Calculated properties

1. VRuGa (#107): MACE-MPA-0 (machine-learned potential) compression modulus 200 GPa
2. wurtzite ZnO (P63mc), -2.25% biaxial strain in the (10-10) plane, other dimensions held: DFT (PBEsol) strain energy Es 12.32 meV atom⁻¹, half-trace of the in-plane stress tensor (compression negative) -7.774 GPa
3. Zr6C2B (#162): HSE12s calculated bandgap energy 0.00 eV
4. CuInTe2 (copper indium telluride) (#160): HSE06 hybrid DFT atomic volume 30.6 Å³ per atom [measured: CuInTe2 (I-42d): volume = 29.33 Å³/atom (diffraction)]
5. CsCuC2 (#131), +0.75% [110] uniaxial strain: r2SCAN meta-GGA frequency of the lowest Γ-point optical mode (negative values denote imaginary frequencies) 29.22 1/cm, average electronic part of the relative permittivity 3.523, orientationally averaged refractive index in the long-wavelength limit 1.877
6. Sr6SSe3Te2 (#12): DFT (PBEsol) (remark: doubtful) me* 0.36 mₑ
7. BAl3N2P2 (P3m1): r2SCAN meta-GGA atomic volume 14.2 Å³ per atom
8. CsH2As (C2): HISS+SOC calculated direct band gap 2.918 eV
9. Li4BaN2 (#141): DFT (PBEsol) (remark: doubtful) static k value 15.1
10. ScCuSi (P63/mmc): r2SCAN meta-GGA N(E) within ~0.2 eV of EF 0.397 states/eV per atom
11. CrS (P63/mmc): r2SCAN meta-GGA (remark: not the ground state) atomic volume 16.7 Å³ per atom [measured: volume = 14.81 Å³/atom (diffraction)]
12. ordered Sc0.5In0.5N (#129): HSE06 hybrid DFT calculated direct band gap 1.692 eV